| Compound | Symmetry | Case | Functional | Remark | Work function [eV] | experimental value |
|---|---|---|---|---|---|---|
| SrCu2Ge2 | I4/mmm | (100) facet, film 4.2 angstroms in thickness | optB88-vdW | - | 3.77 | - |
| MgAg | R-3m | (11-20) facet, film 6.0 angstroms in thickness | LDA | - | 3.79 | - |
| IrCu | R-3m | (11-20) facet, film 6.7 angstroms in thickness | PBEsol | - | 4.81 | - |
| Pb3STe2 | I4/mmm | (100) facet, film 6.7 angstroms in thickness | r2SCANh | doubtful | 4.50 | - |
| GeSb2Se4 | - | As_{Se} defect (next to 3 Sb) in a sheet, with 25% arsenic and +2.4% equibiaxial strain in the sheet plane | LDA | doubtful | 5.75 | - |
| Re2C | P63/mmc | (10-10) surface, 7.4 Å film | r2SCAN | - | 5.06 | - |
| Ag2CuAl | I-4m2 | (100) facet, film 7.7 angstroms in thickness | PBEsol | - | 4.41 | - |
| nickel monotelluride | - | slab model of the (11-20) surface, approximately 8 Å thick | PBEsol | - | 4.63 | - |
| lautite (CuAsS) | - | (001) facet, film 8.1 angstroms in thickness | PBEsol | - | 4.91 | - |
| TiNbO4 | I-4m2 | (100) surface, 3.9 Å film | HSE03 | doubtful: this k-mesh is coarse for a metal | 3.87 | - |
| B3N2P | Cm | (010) surface, 8.0 Å film | LDA | - | 5.99 | - |
| metallic silver | R-3m | (11-20) facet, film 4.3 angstroms in thickness | PBEsol | - | 4.43 | Ag (phase not stated): work function 4.43 eV (approximate, surface-state dependent, photoelectric effect) |
| molybdenum monocarbide | - | slab model of the (10-10) surface, thickness ≈ 8 Å, As substituted for the outermost C | PBE | - | 4.89 | - |
| Pd | Fm-3m | (110) surface, 12.5 Å film | PBEsol | - | 4.94 | work function 5.07 eV (single crystal, (110) face, recommended from several methods) |
| TaNbN | P4/nmm | (100) facet, film 6.3 angstroms in thickness | PBEsol | - | 3.70 | - |
| ScYN2 | P4/mmm | (110) facet, film 14.1 angstroms in thickness | vdW-DF-C09 | - | 3.08 | - |
| IrCoGeSi | P21 | (100) surface, 14.1 Å film | PBE | - | 4.57 | - |
| PdCdO3 | Cc | (010) surface, 21.3 Å film | PBEsol | - | 6.22 | - |
| tungsten(IV) sulfide | - | In_{W} defect in a sheet, 1/12 substitution | r2SCAN | - | 5.56 | - |
| TaW2 | Fmmm | (001) surface, 20.2 Å film | PBE | - | 4.77 | - |
| marcasite-type FeSe2 | Pnnm | (100) surface, 7.1 Å film | r2SCAN | doubtful | 4.94 | - |
| ReCoB | Pnma | (100) facet, film 5.6 angstroms in thickness | r2SCAN | - | 5.29 | - |
| indium(II) selenide | Pnnm | (010) facet, film 22.1 angstroms in thickness | PBE+D3(BJ) | - | 4.16 | InSe (R3m): work function 4.5 eV ((001) face, XPS secondary-electron cutoff) |
| rhombohedral graphite (carbon) | - | freestanding sheet, 4 ML | HSE03 | doubtful | 4.33 | C (graphene, P63/mmc): work function 4.39 eV (monolayer, threshold X-PEEM) |